At the rev-vdW-DF2 level, InB2Sb3 (Fmm2) shows a formation energy from the elements of 0.8 eV atom⁻¹.
As measured, LiNbO3 (R-3c) at ambient pressure has a volume of 10.29 Å³/atom (diffraction). At the PET-OMat-S (machine-learned potential) level, paraelectric LiNbO3 (R-3c) (at 3 GPa) shows an average volume per atom of 11 Å³ per atom.
At the MACE-MPA-0+D3(BJ) (machine-learned potential) level, In7GaTe4Se4 (Pm) (+2% uniaxial strain along [100]) shows an average volume per atom of 32 Å³ per atom.
At the DFT-PBE level, BaSc2TiO6 (R32) shows a mass per unit volume of 4.547 g/cm^3, an average nearest-neighbor distance ⟨d_NN⟩ of 1.988 Å, a unit-cell parameter a of 5.657 Å, a c lattice constant of 14.67 Å and a mean distance between the titanium site and the 3 closest atoms of 1.838 Å.
In the lab, unstrained CdSe0.2Te0.8 (alloy, F-43m) shows a band gap of 1.43 eV (photoluminescence). According to DFT-PBEsol, ordered CdSe0.2Te0.8 (R3m) (-3.6% biaxial strain in the (0001) plane) has a theoretical min. direct gap of 0.207 eV.
According to DFT (LDA), Ag2PdSn (Pm) has a N(E) within ~0.2 eV of E_F of 0.393 states/eV per atom.
At the PET-MAD-S 1.6 (machine-learned potential) level, Ta2NbW2C5 (R-3m) (remark: without LO-TO splitting) shows a highest Γ-point phonon frequency of 657 cm^-1.
According to r2SCAN+D3(BJ), Li3Ge (Fm-3m) (on the lattice of Li3Pb) has an elastic stiffness constant C44 of 29.76 GPa and a Poisson's ratio ν_H in the Hill approximation of 0.112.
At the WC level, VRu2NiSi4 (Pm) (on the lattice of HfRu2NiSi4) shows a spin polarization near the Fermi level of 31.18 % and a largest local magnetic moment (spin contribution) of 0.841 μB.
At the DFT (LDA) level, In3Ga2AlP6 (Cm) (+2.25% biaxial strain in the (001) plane) shows a unit-cell parameter a of 21.14 Å, a length of lattice vector b of 4.060 Å, a c lattice constant of 6.801 Å, a mass per unit volume of 4.240 g/cm^3, an average nearest-neighbor distance ⟨d_NN⟩ of 2.405 Å and a minimum first-shell distance around Al of 2.376 Å.
According to WC, TiMoN2 (P6_3/mmc) has a N(E) within ~0.2 eV of E_F of 0.595 states/eV per atom.
According to DFT-PBE, Zn2Cl3Br (P-6m2) has a formation energy from the elements of -0.9 eV atom⁻¹.
At the DFT-PBE level, Bi2RuAlO6 (P4/mmm) (remark: doubtful) shows a net magnetic moment μ of 0.1 μB per atom.
According to DFT-PBEsol, tetragonal CrB (I41/amd) has a N(E) within ~0.2 eV of E_F of 0.519 states/eV per atom.
At the AM05 level, B2 CuPd (Pm-3m) (+2% biaxial strain in the (001) plane, other dimensions held) (remark: without LO-TO splitting) shows a highest Γ-point phonon frequency of 201 cm^-1.
At the DFT-r2SCAN level, Ag2InTaO5 (P4mm) (remark: doubtful: the gap is so narrow that the bands may be crossed or inverted) shows a theoretical min. direct gap of 0.386 eV.
At the DFT (LDA) level, Zn3S2Te (P3m1) (+1% biaxial strain in the (0001) plane) shows an average volume per atom of 22 Å³ per atom.
According to GFN1-xTB (tight binding), In5AlP5As (P3m1) (+1.6% uniaxial strain along [1-100]) has an average volume per atom of 26 Å³ per atom.
According to DFT-PBEsol, a 2D form of MoSeTe (+4.5% biaxial strain in its plane) has an average nearest-neighbor distance ⟨d_NN⟩ of 2.634 Å, a height difference Δz between the highest and lowest atoms of 4.060 Å, a minimum first-shell distance around Se of 2.598 Å and a distance from Se to its farthest first-shell neighbor of 2.673 Å.
According to DFT-PBE, NaCl-type ScSb (remark: without LO-TO splitting) has a highest Γ-point phonon frequency of 208 cm^-1.
At the PBE+U level, MgCoGa3O7 (Cmme) shows a largest local magnetic moment (spin contribution) of 3.060 μB.
According to PET-OMat-S (machine-learned potential), Mg2SnO4 (Pbam) has a θ_D from elastic constants of 544.6 K.
At the DFT-PBE level, ordered Ge1.5Si1.5N4 (R3) (+2% biaxial strain in the (10-10) plane) shows a theoretical electronic band gap of 2.6 eV.
According to HSE06@PBE, GeSiO4 (Cmmm) (on the lattice of HfSiO4) has a theoretical electronic band gap of 2.5 eV.
In experiments on unstrained AgBr (Fm-3m), the hole mass is 0.79 m_e (single crystal, polaron mass; one of two values from band anisotropy, cyclotron resonance). According to GFN1-xTB (tight binding), rock salt AgBr (+1% biaxial strain in the (111) plane) (remark: doubtful) has a hole effective mass (harmonic mean over directions) of 0.703 m_e.
According to DFT-PBEsol, InN (-0.5% biaxial strain in the (11-20) plane) has a lowest zone-centre optic mode frequency (negative when imaginary) of 83.01 cm^-1.
At the DFT-PBEsol level, CuSbBr4 (P2/m) (at 1 GPa) shows a theoretical min. direct gap of 0.897 eV.
According to PBE+D3(BJ), TiMoS4 (Cm) has a formation energy from the elements of -1.1 eV atom⁻¹.
According to DFT-PBE, a 2D form of Ta3Se4S2 has a workfunction of 4.8 eV.
At the DFT-PBEsol level, GeSi2C2Sn (Cm) (-0.75% biaxial strain in the (100) plane) shows an average volume per atom of 15 Å³ per atom.
At the DFT-PBEsol level, CuZn (Pm-3m) (on the lattice of AuZn) shows an average nearest-neighbor distance ⟨d_NN⟩ of 2.709 Å and a mean distance between the copper site and the 8 closest atoms of 2.709 Å.
At the DFT (LDA) level, Ba2CaHf3O9 (P-3m1) (remark: doubtful: it includes the strain energy of another functional's geometry) shows a formation energy from the elements of -3.8 eV atom⁻¹.